Rb2Ca9Se9 [I4/mmm] / r2SCAN / atomic volume 31.1 Å^3/atom
rhombohedral Bi₂Ge₇Te₁₀ [R3m] / r2SCAN+rVV10 / atomic volume 29.0 Å^3/atom
La2FeWN5 [P4/mmm] / r2SCAN / atomic volume 13.2 Å^3/atom
trigonal Na₂Li₃Si₂H₁₃ [P321] / r2SCAN / atomic volume 10.0 Å^3/atom
tetragonal FeIr₃ [I4/mmm] / r2SCAN / atomic volume 13.8 Å^3/atom
CsCl-type ZrCu / PBE / atomic volume 17.5 Å^3/atom
rhombohedral Sm₂Rh₁₇ [R-3m] / PBE / atomic volume 16.1 Å^3/atom
monoclinic Ce₃U₂O₈N₂ [C2/m] / r2SCAN+U / atomic volume 13.4 Å^3/atom
Mn2CoGa [R-3m] / PBE / atomic volume 12.2 Å^3/atom
NaZnBi [P63mc] / r2SCAN / atomic volume 24.4 Å^3/atom
NaAu2Ga2 [C2/m] / r2SCAN / atomic volume 20.0 Å^3/atom
orthorhombic MnTa₃Se₈ [Imm2] / r2SCAN+rVV10 / atomic volume 21.6 Å^3/atom
hexagonal HfOsSi [P-62m] / LDA / atomic volume 15.1 Å^3/atom
orthorhombic Cs₄AgHgO₄ [Cmmm] / r2SCAN / atomic volume 27.7 Å^3/atom
rhombohedral Cs₂RbAg₃Sb₂ [R-3m] / r2SCAN / atomic volume 37.0 Å^3/atom
cubic LuMg₃ [Pm-3m] / r2SCAN / atomic volume 24.2 Å^3/atom
trigonal Ti₄Ni₉Pd₃ [P-3m1] / r2SCAN / atomic volume 12.3 Å^3/atom
monoclinic LiAlVO₃ [C2/m] / r2SCAN / atomic volume 8.5 Å^3/atom
cubic Zr₃Sn [Pm-3m] / r2SCAN / atomic volume 22.3 Å^3/atom; vs measured: Zr3Sn (Pm-3n): volume 22.31 Å³/atom (diffraction)
tetragonal CsFeF₄ [I-42m] / r2SCAN+U / atomic volume 23.8 Å^3/atom
tetragonal K₂Ra₂V₃F₁₂ [I4/mmm] / r2SCAN+rVV10 / atomic volume 14.9 Å^3/atom
PbCl2-type tin dichloride / r2SCAN+rVV10 / atomic volume 26.2 Å^3/atom; vs measured: volume 26.49 Å³/atom (diffraction)
Sr2VMoO6 [Fm-3m] / r2SCAN / atomic volume 12.0 Å^3/atom
cubic ZnMo₂O₄ [Fd-3m] / r2SCAN+U / atomic volume 12.0 Å^3/atom